Within r2SCAN, TaTi2 in Fd-3m is found to have a near-Fermi-level density of states (DOS, window half-width ≈ 0.2 eV) of 1.251 states/eV per atom, a spin polarisation in the vicinity of the Fermi level of -9.03 % and a max. atomic spin moment m_s of 0.763 μB. Within PBEsol, V5Al4 in I4/mmm is found to have a near-Fermi-level density of states (DOS, window half-width ≈ 0.2 eV) of 0.588 states/eV per atom. ZrRhPdCu in Pmmm was studied in OFR2, where its near-Fermi-level density of states (DOS, window half-width ≈ 0.2 eV) equals 0.212 states/eV per atom and its average band velocity magnitude at E_F equals 3.884 10⁵ m/s. Hg2Ga2S3Te in Pm was studied in HSE06, where its near-Fermi-level density of states (DOS, window half-width ≈ 0.2 eV) equals 0.090 states/eV per atom. SrMgLiSi2 in P42/mmc (on the lattice of SrMgZnSi2) was studied in LDA, where its near-Fermi-level density of states (DOS, window half-width ≈ 0.2 eV) equals 0.252 states/eV per atom. Within r2SCAN-L, Zr3In2 in R-3m is found to have a near-Fermi-level density of states (DOS, window half-width ≈ 0.2 eV) of 0.990 states/eV per atom. Within vdW-DF3-opt1, Sr2Rh2GeSi in P4mm (-1% equibiaxial strain in (001)) is found to have a near-Fermi-level density of states (DOS, window half-width ≈ 0.2 eV) of 0.540 states/eV per atom and a ⟨σ_∥⟩ (tension positive) of -1.304 GPa. Ge5C3 in P-4m2 was studied in TPSS, where its near-Fermi-level density of states (DOS, window half-width ≈ 0.2 eV) equals 0.236 states/eV per atom. Within r2SCAN, Mg3Y4Ga in P4/mmm is found to have a near-Fermi-level density of states (DOS, window half-width ≈ 0.2 eV) of 0.868 states/eV per atom. Within LDA+U, infinite-layer SrCuO2 in P4/mmm is found to have a near-Fermi-level density of states (DOS, window half-width ≈ 0.2 eV) of 0.170 states/eV per atom and an average band velocity magnitude at E_F of 7.015 10⁵ m/s. Within LDA+SOC, TiMnAs in P-62m (ferromagnetic alignment) (remark: doubtful: the average over energy may be far from the value at the Fermi level itself, and can even change the other way) is found to have a near-Fermi-level density of states (DOS, window half-width ≈ 0.2 eV) of 0.775 states/eV per atom. Within LDA, Zr2Ti2CN3 in R3m (uniaxial strain ∥ [0001]: +2.4%, transverse dimensions constant) is found to have a near-Fermi-level density of states (DOS, window half-width ≈ 0.2 eV) of 0.357 states/eV per atom. Within MS-B86bl, ScRh4In3 in Pmmm (-3% axial strain in the [010] direction) is found to have a near-Fermi-level density of states (DOS, window half-width ≈ 0.2 eV) of 0.276 states/eV per atom. Experimentally, unstrained FeAl (Pm-3m) has an ordered moment of 0 μB (for Fe). Within r2SCAN+SOC, iron monoaluminide in Pm-3m (-2% axial strain in the [110] direction) is found to have a near-Fermi-level density of states (DOS, window half-width ≈ 0.2 eV) of 1.032 states/eV per atom, a max. atomic spin moment m_s of 0.885 μB and a magnitude of the largest atomic orbital magnetic moment of 0.047 μB. Sc4Ag2LiAl in R-3m was studied in PBEsol, where its near-Fermi-level density of states (DOS, window half-width ≈ 0.2 eV) equals 1.080 states/eV per atom, its Hill shear modulus equals 32.31 GPa, its isotropic Young's modulus in the Voigt–Reuss–Hill (VRH) scheme equals 84.53 GPa, its elastic stiffness constant C11 equals 131.7 GPa, its elastic stiffness constant C12 equals 52.57 GPa and its elastic stiffness constant C13 equals 38.42 GPa. Within PBEsol, Cu8Al in C2/m (remark: doubtful) is found to have a near-Fermi-level density of states (DOS, window half-width ≈ 0.2 eV) of 0.303 states/eV per atom. Within r2SCAN+D4, Au5Cd in P-62m is found to have a near-Fermi-level density of states (DOS, window half-width ≈ 0.2 eV) of 0.267 states/eV per atom. HfTaSe4 in P-3m1 (+0.5% equibiaxial strain in (0001)) was studied in HSE06+D3(BJ), where its near-Fermi-level density of states (DOS, window half-width ≈ 0.2 eV) equals 0.320 states/eV per atom. InGeP in Cm was studied in HSE06, where its near-Fermi-level density of states (DOS, window half-width ≈ 0.2 eV) equals 0.275 states/eV per atom. HfMnAu6 in C2/m (+1.2% uniaxial strain along [010]) was studied in HSE06, where its near-Fermi-level density of states (DOS, window half-width ≈ 0.2 eV) equals 0.271 states/eV per atom, its spin polarisation in the vicinity of the Fermi level equals 2.60 %, its max. atomic spin moment m_s equals 4.616 μB, its strain energy per atom equals 0.543 meV per atom and its stress along the uniaxial loading direction (positive for tension) equals 0.782 GPa. Within LDA, In7Te in Fm-3m (+0.8% uniaxial strain along [111]) (remark: doubtful: the k-mesh, or the interpolation on it, may be too coarse) is found to have a near-Fermi-level density of states (DOS, window half-width ≈ 0.2 eV) of 0.380 states/eV per atom. gamma-Cu3Sn in Fm-3m (at 8 GPa) was studied in PBEsol, where its near-Fermi-level density of states (DOS, window half-width ≈ 0.2 eV) equals 0.201 states/eV per atom and its average band velocity magnitude at E_F equals 12.79 10⁵ m/s. Ga5N4As in R3m was studied in PBEsol, where its near-Fermi-level density of states (DOS, window half-width ≈ 0.2 eV) equals 0.184 states/eV per atom. V4W in R-3m was studied in TM, where its near-Fermi-level density of states (DOS, window half-width ≈ 0.2 eV) equals 1.434 states/eV per atom.